Computed values

r2SCAN meta-GGA run on Pt1 V4 (space group Fmmm, No. 69), 12 GPa finished: mean atomic volume = 13.0 Å3/atom
HSE06 hybrid DFT run on Ba1 O3 Ti1 (space group Amm2, No. 38) finished: calculated band gap E_g = 3.53 eV; vs measured: Ba1 O3 Ti1 (perovskite, P4mm): band gap 3.22 eV
r2SCAN meta-GGA run on VZrCN (space group R3m), -1% uniaxial strain along [0001] finished: a = 3.127 Å, unit-cell edge length c = 15.02 Å, volumetric mass density = 6.588 g/cc, average nearest-neighbor distance ⟨d_NN⟩ = 2.160 Å, shortest V nearest-neighbour distance = 2.107 Å, longest center-to-vertex distance in the V coordination polyhedron = 2.168 Å
r²SCAN+D3(BJ) run on As6 B7 N1 (space group I-4m2, No. 119) finished: electron effective mass = 0.32 m_e
DFT (PBEsol) run on Br2 Cu1 Fe1 I2 (space group P1, No. 1), +2% isotropic strain within the (010) plane finished: electron effective mass = 3.35 m_e
r2SCAN meta-GGA run on Ni1 O2 Y1 (space group P4/mmm, No. 123), at the lattice parameters of LaNiO2 (remark: doubtful) finished: elastic constant C44 = 11.36 GPa, maximum local spin moment = 0.940 Bohr magnetons, Voigt-Reuss-Hill Poisson ratio ν_VRH = 0.319
PET-OMat-S (machine-learned potential) run on Au2 Pb1 (space group Fm-3m, No. 225) finished: ΔH_f = 0.13 eV/atom; vs measured: Au2 Pb1 (Fd-3m): formation enthalpy -9.29 kJ/mol (at 298 K, by solution calorimetry in liquid lead)
r2SCAN meta-GGA run on PrAg3Sb2 (space group P-3m1) finished: ΔH_f = -0.51 eV/atom
DFT-LDA run on Al3 In1 N1 P3 (space group Pmm2, No. 25) finished: calculated band gap E_g = 0.91 eV
rev-vdW-DF2 run on Al1 In1 S2 Se1 (space group Cmc2_1, No. 36), +3% isotropic strain within the (010) plane finished: mean atomic volume = 24.4 Å3/atom
DFT (PBEsol) run on Cu2 F8 Sb1 Sr1 (space group P-1, No. 2) finished: maximum local spin moment = 0.410 Bohr magnetons
DFT (PBEsol) run on 36H-SiC (space group P3m1) finished: electron effective mass = 0.50 m_e; vs measured: SiC (phase not stated): electron mass 0.6 m_e